Crystal & Space group & System & Method & Remark & Result & measured \\
\hline
Sc2In2GaN5 & Cm, monoclinic & neutral N monovacancy (site 2 of 5), 30-atom supercell & PBEsol & - & net spin moment of the cell 0.926 μB; largest spin moment on one atom 0.042 μB & - \\
ordered W0.25Mo0.75Te2 & P-6m2, hexagonal & neutral Te monovacancy (site 4 of 4), relative to the pure elements, supercell of 36 atoms & PBEsol & doubtful: it includes the strain energy of another functional's geometry & defect formation energy 2.8 eV & - \\
ordered Si0.5Ge0.5 & P3m1, trigonal & (11-20) surface plane, 6.0 Å slab, dangling bonds saturated with H & r2SCAN & - & ionization potential 4.8 eV & - \\
ordered In0.5Ga0.5As & Pmn21, orthorhombic & (100) surface plane, d_slab = 16.5 Å & PBEsol & - & ionization potential 4.9 eV & - \\
rock-salt barium sulfide & Fm-3m, cubic & (110) surface plane, d_slab = 20.2 Å & PBE+D3(BJ) & doubtful: it includes the strain energy of another functional's geometry & surface energy 0.8 J/m² & - \\
TiTaSiGe & Pmn21 & (100) surface, 7.0 Å film & PET-OMat-S (machine-learned potential) & - & surface energy 1.6 J/m² & - \\
ordered PbSe0.5S0.5 & P4/mmm, tetragonal & - & MACE-MPA-0 (machine-learned potential) & - & energy of formation -0.6 eV per atom & - \\
rhombohedral Sb & R-3m & - & PBE & - & volume 32 Å³ per atom & volume 30.21 Å³/atom (299 K, diffraction) \\